## orthorhombic AlScO3 (Pnma)
hybrid DFT (HSE06) results
computed energy gap: 5.17 eV

## rhombohedral Lu2Zn17 (R-3m), +0.8% biaxial strain in the (0001) plane
DFT (r2SCAN) results
computed energy gap: 0.00 eV

## orthorhombic InGa3AlSb5 (Imm2), +2.4% biaxial strain in the (001) plane, other dimensions held
PBE+D4 results
computed energy gap: 0.00 eV

## tetragonal AuBi3 (P4/mmm)
WC results
computed energy gap: 0.00 eV

## α-Ga2O3 (R-3c), -0.75% uniaxial strain along [1-100]
PBEsol+D3 results
computed energy gap: 2.72 eV
expt.: unstrained Ga2O3 (α, corundum, R-3c): band gap 5.1 eV

## zinc-blende InP (F-43m)
hybrid DFT (HSE06) results
computed energy gap: 1.04 eV
expt.: band gap 1.41 eV

## dhcp Pd (P63/mmc), +2% biaxial strain in the (0001) plane
revPBE+SOC results
computed energy gap: 0.00 eV
expt.: unstrained Pd (phase not stated): band gap 0 eV (a metal, no gap)

## rhombohedral Cd5S3Se2 (R3m)
DFT (LDA) results
computed energy gap: 0.74 eV

## orthorhombic Ba2BiNbO6 (Amm2)
DFT-PBEsol results
computed energy gap: 0.61 eV
expt.: Ba2BiNbO6 (double perovskite, R-3): band gap 2.8 eV (film, 300 K, UV-vis-NIR absorption)

## tetragonal Zn3P2, +1.6% uniaxial strain along [100]
DFT-PBE results
computed energy gap: 0.25 eV
expt.: unstrained Zn3P2 (P42/nmc): band gap 1.5 eV (300 K, direct)

## cubic K2SnBr6 (Fm-3m), +0.75% biaxial strain in the (001) plane
DFT-PBEsol results
computed energy gap: 1.04 eV

## monoclinic Zr3TiNb2N6 (Pm), +3% uniaxial strain along [100]
DFT-PBEsol results
computed energy gap: 0.00 eV

## cubic CsPbBr3 (Pm-3m), +2.4% uniaxial strain along [110]
DFT-PBE results
computed energy gap: 1.75 eV

## cubic NaTlGeF6 (F-43m)
GW (G0W0 from PBEsol) results
computed energy gap: 8.69 eV

## Ce3ZrO8 (C2/c)
r²SCAN0 results
computed energy gap: 4.59 eV

## tetragonal RuCoSi2 (P4/mmm), at 3 GPa
DFT-PBEsol results
computed energy gap: 0.00 eV

## tetragonal HfO2
HSE06@PBE results
computed energy gap: 6.45 eV
expt.: HfO2 (phase not stated): band gap 5.6 eV

## InAuP2O6 (C2)
PBE0@PBE results
computed energy gap: 2.42 eV

## Mn2ZrTiO6 (R3)
DFT-PBEsol results
remark: not the ground state; doubtful
computed energy gap: 0.38 eV

## monoclinic Al4S3Se3 (P2/m), +1.5% uniaxial strain along [100]
HSE06@PBE results
computed energy gap: 1.18 eV

## cubic K2TeCl6 (Fm-3m), at 1 GPa
HSEsol results
computed energy gap: 2.96 eV

## trigonal Y2GaAlN4 (P3m1)
HSEsol results
computed energy gap: 2.20 eV

## tetradymite-type Sb2SeTe2
B3LYP results
remark: doubtful: the step to a band edge, which was taken from another method's bands, may not hold here
computed energy gap: 0.00 eV
expt.: band gap 0.34 eV (296 K, optical transmission)

## tetragonal VNi3 (I4/mmm), on the lattice of VPd3
DFT-PBEsol results
computed energy gap: 0.00 eV

## rock-salt AgBr (Fm-3m)
GW (G0W0 from PBE) results
computed energy gap: 1.71 eV
expt.: band gap 2.71 eV (indirect)

## trigonal Mg2Hg2S3Se (P3m1)
DFT-PBE results
computed energy gap: 0.25 eV

## rhombohedral PdAuAgBi (R-3m), at 5 GPa
DFT (LDA) results
computed energy gap: 0.00 eV

## monoclinic TaWS4 (Cm), +1.2% uniaxial strain along [100]
DFT (r2SCAN) results
computed energy gap: 0.00 eV

## In2GaAlN4 (P3m1), -1% biaxial strain in the (0001) plane
HSE06@PBE results
computed energy gap: 1.48 eV

## rutile GeO2
HSEsol results
computed energy gap: 3.84 eV
expt.: band gap 4.6 eV (rutile)

## trigonal GeSc4Te7 (P-3m1)
DFT-PBE results
computed energy gap: 0.40 eV

## orthorhombic Ga2PAs (Pmn2_1), -2% biaxial strain in the (001) plane
GW (G0W0 from PBE) results
remark: doubtful: the k-points may have missed a band edge, or a crossing of bands
computed energy gap: 1.73 eV
expt.: unstrained GaP0.5As0.5 (alloy, F-43m): band gap 2.05 eV